{"formula": "CsYTe3O8", "sg": "R-3", "xc": "vdW-DF3-opt2", "lattice parameter along the a axis [Å]": 7.323, "lattice constant c [Å]": 28.945, "experimental value": "a = 7.377, c = 28.933 Å (298 K, diffraction)"}
{"formula": "Tl2CdSnSe4", "sg": "I-42m", "xc": "GGA-PBEsol", "lattice parameter along the a axis [Å]": 7.973, "lattice constant c [Å]": 6.821, "experimental value": "a = 8.049, c = 6.857 Å (polycrystal, powder X-ray diffraction)"}
{"formula": "post-perovskite calcium iridate", "xc": "B3LYP", "lattice parameter along the a axis [Å]": 3.196, "unit-cell edge length b [Å]": 9.974, "lattice constant c [Å]": 7.299, "experimental value": "a = 3.146, b = 9.864, c = 7.299 Å (powder X-ray diffraction, on the paper's own axes)"}
{"formula": "LiBa4Ta3O12", "sg": "P63mc", "xc": "B3LYP", "lattice parameter along the a axis [Å]": 5.852, "lattice constant c [Å]": 19.350, "experimental value": "a = 5.802, c = 19.085 Å (8H perovskite)"}
{"formula": "tetragonal barium carbide", "sg": "I4/mmm", "xc": "B3LYP", "lattice parameter along the a axis [Å]": 4.443, "lattice constant c [Å]": 7.261, "experimental value": "a = 4.41 Å (tI6)"}
{"formula": "LaOBr", "sg": "P4/nmm", "xc": "rVV10", "lattice parameter along the a axis [Å]": 4.187, "lattice constant c [Å]": 7.495, "experimental value": "a = 4.145, c = 7.359 Å (PbFCl type)"}
{"formula": "fluorite urania", "xc": "MS2", "lattice parameter along the a axis [Å]": 5.420, "experimental value": "a = 5.467 Å (face-centred cubic)"}
{"formula": "Cr3Ir", "sg": "Pm-3n", "xc": "LAK", "lattice parameter along the a axis [Å]": 4.812, "experimental value": "a = 4.678 Å (A15)"}